Simulation summary

GGA-PBEsol predicts that AgSi$_{2}$ (I4/mcm) has a V/N of 17 Å³/atom.
PET-OMat-S (machine-learned potential) predicts that CaTe (F$\bar{4}$3m) has a V/N of 45 Å³/atom. As measured, CaTe (Fm-3m) has a volume of 31.93 Å³/atom (diffraction).
CHGNet 0.3.0 (machine-learned potential) predicts that InAl$_{5}$As$_{6}$ (P3m1) has a V/N of 24 Å³/atom.
GGA-PBEsol gives ordered In$_{0.4}$Ga$_{0.6}$Sb (I$\bar{4}$m2) (+0.8% (001) biaxial strain) a V/N of 31 Å³/atom.
r²SCAN predicts that SnSi$_{5}$ (P3m1) (-1.2% (0001) biaxial strain) has a V/N of 22 Å³/atom.
GGA-PBEsol predicts that AgCdO$_{2}$ (R$\bar{3}$m) has a V/N of 13 Å³/atom.
EAM (force field) gives Fe$_{4}$CoPtNi$_{4}$ (Pm) (+3% (001) biaxial strain) a V/N of 12 Å³/atom.
PET-OMat-S (machine-learned potential) gives ordered Cd$_{0.5}$Zn$_{0.5}$S (P$\bar{6}$m2) (starting from the P$\bar{6}$m2 structure) a V/N of 23 Å³/atom.
GGA-PBEsol predicts that MgZn3O4 (Cm) (-0.5% uniaxial strain along [001]) has a V/N of 12 Å³/atom.
GFN1-xTB (tight binding) gives Al3InP4 (P-43m) (-0.5% biaxial strain in the (001) plane) a V/N of 23 Å³/atom.
MEAM (force field) gives rock-salt TiN (Fm-3m) (-1.5% uniaxial strain along [001]) a V/N of 9 Å³/atom. As measured, unstrained TiN (Fm-3m) has a volume of 9.49 Å³/atom (diffraction).
non-SCC DFTB (tight binding) predicts that alpha-Si$_{3}$N$_{4}$ has a V/N of 10 Å³/atom. In the lab, Si3N4 (P31c) shows a volume of 10.49 Å³/atom (diffraction).
GGA-PBEsol gives Co2Pd (Immm) (+3% biaxial strain in the (001) plane) a V/N of 12 Å³/atom.
PET-OMAD-S (machine-learned potential) gives TaVO$_{5}$ (Pm) (at a pressure of 9 GPa) a V/N of 11 Å³/atom. Measurements on TaVO5 (Pnma) at ambient pressure find a volume of 16.19 Å³/atom (diffraction).
LDA gives antifluorite K2Se (Fm-3m) (+1.5% biaxial strain in the (001) plane) a V/N of 35 Å³/atom. As measured, unstrained K2Se (Fm-3m) has a volume of 37.69 Å³/atom (diffraction).
EAM (force field) gives TiMg (Pm-3m) a V/N of 20 Å³/atom.
GGA-PBE predicts that Cs$_{2}$CuAsBr$_{6}$ (Fm$\bar{3}$m) has a V/N of 32 Å³/atom.
PET-OMat-S+D3(BJ) (machine-learned potential) predicts that Rb2Ni3S4 (Fmmm) (-0.75% uniaxial strain along [010]) has a V/N of 21 Å³/atom.
GGA-PBE gives ordered Mg$_{0.5}$Zn$_{0.5}$O (P3m1) ([0001] axis strained uniaxially by +2.4%) a V/N of 12 Å³/atom.
optB88-vdW gives ZrTeSe (P3m1) a V/N of 29 Å³/atom.
GGA-PBE predicts that CuFeOTe (P3m1) (remark: not the ground state) has a V/N of 17 Å³/atom.
PET-OMAD-S (machine-learned potential) predicts that Si2GeO6 (C222) (+2% biaxial strain in the (001) plane) has a V/N of 15 Å³/atom.
MACE-MPA-0 (machine-learned potential) gives ordered Ga$_{0.4}$Al$_{0.6}$P$_{0.6}$As$_{0.4}$ (R3m) ([0001] axis strained uniaxially by +0.75%) a V/N of 22 Å³/atom.
PET-MAD-S 1.6+D3(BJ) (machine-learned potential) gives ordered Ga$_{0.6}$Al$_{0.4}$Sb (I$\bar{4}$m2) a V/N of 29 Å³/atom.
GGA-PBE gives CeCo₂GeSi (I4mm, No. 107) a V/N of 16 Å³/atom.
SevenNet-0 (machine-learned potential) gives W3MoGeSi7 (I4mm) (-1.5% biaxial strain in the (110) plane) a V/N of 14 Å³/atom.
LDA gives RbO$_{4}$Cl (F$\bar{4}$3m) (+2.4% (001) biaxial strain) a V/N of 17 Å³/atom. In experiments on unstrained RbO4Cl (F-43m), the volume is 18.65 Å³/atom (diffraction).
PET-OMat-S+D3(BJ) (machine-learned potential) predicts that ordered In$_{0.375}$Ga$_{0.625}$Te$_{0.375}$Se$_{0.625}$ (P3m1) has a V/N of 28 Å³/atom.
PET-OMat-S (machine-learned potential) predicts that Zn$_{4}$InGaO$_{7}$ (P6$_{3}$/mmc) (-1.2% (0001) biaxial strain) has a V/N of 12 Å³/atom.
GGA-PBE predicts that BaPbHf$_{2}$O$_{6}$ (P4/mmm) has a V/N of 15 Å³/atom.
GGA-PBE predicts that Te-I has a V/N of 35 Å³/atom. Experimentally, Te (P3121) has a volume of 34.00 Å³/atom (diffraction).
MACE-MPA-0+D3(BJ) (machine-learned potential) gives HfSn$_{4}$S$_{10}$ (P$\bar{3}$m1) a V/N of 22 Å³/atom.